Crystal & Symmetry & Case & Functional & Calculated band gap [eV] & experiment \\
\hline
MgScPt & I4mm, #107 & - & optPBE-vdW & 0.00 & - \\
O1-NiO2 & P-3m1 & +1.2% shear strain between [1-100] and [0001] & TM & 1.19 & - \\
Ac$_2$SeSBr$_2$ & P$\bar{4}$m2, #115 & (001) in-plane biaxial strain of +1% & HSE12 & 4.15 & - \\
TaWPd$_2$ & P4mm, #99 & - & HSE06 & 0.00 & - \\
zinc-blende CdSe & - & (110) in-plane biaxial strain of +2% & HSE06 & 1.33 & unstrained CdSe (sphalerite, F-43m): band gap = 1.7 eV (300 K, direct) \\
Ti & P6/mmm & +0.75% uniaxial strain along [0001] & HSE06 & 0.00 & unstrained Ti (P63/mmc): band gap = 0 eV (a metal, no gap) \\
Hf$_2$AsTe$_2$ & C2/m, #12 & - & HISS & 0.00 & - \\
β-CuCNS & R3m & - & HSE03 & 3.31 & optical gap = 3.6 eV (β, p-type, absorption edge at 345 nm, diffuse reflectance) \\
Hf4N & Cmmm & - & HISS & 0.00 & - \\
CaPdF6 & Fm-3m & +3% biaxial strain in the (111) plane, other dimensions held & LC-ωPBE & 10.06 & - \\
A15 Cr$_3$Pt & Pm$\bar{3}$n, #223 & under 3 GPa & HSE06 & 0.00 & - \\
Fe$_6$ZnGe & P4/mmm, #123 & (001) in-plane biaxial strain of -1.6% & PBEsol+SOC & 0.00 & - \\